Simulation summary

When MgHg5Se4Te2 (space group P3m1) (-2% biaxial strain in the (0001) plane) is calculated with PET-MAD-S 1.6 (machine-learned potential), the energy relative to the unstrained cell is 6.005 meV/atom and the mean in-plane stress, positive in tension is -1.552 GPa.

When Au2CdSiTe4 (space group I-42m) is calculated with HSE06, the calculated band gap is 0.34 eV.

As measured, unstrained ZnS (P63mc) has a volume of 19.81 Å³/atom (diffraction). We ran PBEsol on wurtzite ZnS (space group P6_3mc) (+1.5% uniaxial strain along [1-100]) and found that its volume is 19.4 Å³/atom.

When calcium gallium aluminum sulfide (CaGaAlS4) (space group P4/nbm) is calculated with HSE06, the lowest optical phonon at the zone centre (negative if imaginary) is 82.21 cm⁻¹.

We ran r²SCAN on RhCu3 (space group P-6m2) and found that its volume is 12.2 Å³/atom.

We ran r²SCAN+D3(BJ)+SOC on tantalum niobium germanide (TaNbGe) (space group Fmmm) (+1% uniaxial strain along [001]) and found that its calculated band gap is 0.00 eV.

When Pd3Cu intermetallic (space group P6_3/mmc) is calculated with r²SCAN, the density of states within about 0.2 eV of the Fermi level is 1.079 states/eV per atom.

When CaMgLaGa intermetallic (space group F-43m) is calculated with PET-OMat-S (machine-learned potential), the formation energy is -0.31 eV/atom.

When NbCu5 intermetallic (space group F-43m) (on the lattice of ZrCu5) is calculated with SCAN+rVV10, the density of states within about 0.2 eV of the Fermi level is 0.470 states/eV per atom.

When Ba2C2Te (space group C2/m) is calculated with HSE06, the volume is 31.3 Å³/atom.

We ran HISS+SOC on SrBeAsH (space group P3m1) and found that its calculated band gap is 2.44 eV.

We ran HSE06 on Mg3Cd3Se5Te (space group P3m1) (-0.8% uniaxial strain along [0001]) and found that its volume is 28.6 Å³/atom.

When SiN2 (space group Pa-3) (+1.5% uniaxial strain along [110], other dimensions held) is calculated with r²SCAN+D3(BJ), the static dielectric constant is 10.8.

When iridium platinum germanide (IrPtGe4) (space group P4/mmm) is calculated with HSE06 (remark: without LO-TO splitting), the highest zone-center phonon frequency is 228 cm-1.

When Pb3Bi2Te6 (space group R-3m) is calculated with LDA (remark: without LO-TO splitting), the highest zone-center phonon frequency is 138 cm-1.

When cesium silver tin oxide (CsAgSn2O3) (space group C2) is calculated with MACE-MPA-0 (machine-learned potential) (remark: without LO-TO splitting), the highest zone-center phonon frequency is 546 cm-1.